Simulation summary

AgZn2BO4 (I-42m, #121) | PBEsol+U | hole effective mass (harmonic mean over directions): 1.398 m_0
HgZn3S2Te2 (R3m) | DFT-r2SCAN | density: 5.854 g/cc | average nearest-neighbour interatomic distance: 2.467 Å | lattice parameter a: 4.133 Å | unit-cell edge length c: 41.20 Å | mean bond length between the Hg site and its 4 nearest neighbours: 2.763 Å
HfV2C2 (R-3m, #166) | AM05 | formation energy from the elements: -0.59 eV per atom
TaNiSi (F-43m) | DFT-PBEsol | compression modulus: 203 GPa
ordered Mg0.25Zn0.75O (P-43m, #215) | mTASK | calculated bandgap energy: 2.86 eV [experiment: Mg0.25Zn0.75O (alloy, wurtzite, P63mc): band gap 3.8 eV (film, 300 K, optical absorption)]
Ba2HFCl2 (P-4m2, #115) | SevenNet-l3i5+D3(BJ) (machine-learned potential) | compression modulus: 39 GPa
RbMgTlF4 (I4mm), +1.2% biaxial strain in the (001) plane | DFT-HSE06 | calculated minimum vertical band gap: 5.438 eV
Te3SeO8 (C2, #5), at a pressure of 8 GPa | PET-MAD-S 1.6 (machine-learned potential) (remark: without LO-TO splitting) | maximum zone-center phonon frequency (no LO-TO splitting): 821 cm⁻¹
Co2Ni3Cu (P4/mmm, #123) | DFT-r2SCAN | lattice parameter a: 2.462 Å | unit-cell edge length c: 10.60 Å | density: 9.239 g/cc | average nearest-neighbour interatomic distance: 2.448 Å | mean Ni–neighbor distance (12 nearest neighbors): 2.474 Å
HfIrSb (F-43m, #216), in the unit cell of TiIrSb | DFT-r2SCAN | calculated minimum vertical band gap: 2.097 eV
MgInCl3 (Pm-3m) | vdW-DF-cx | volume: 24.7 A^3/atom
Zr2Nb2CN (P3m1, #156) | DFT-r2SCAN (remark: without LO-TO splitting) | maximum zone-center phonon frequency (no LO-TO splitting): 576 cm⁻¹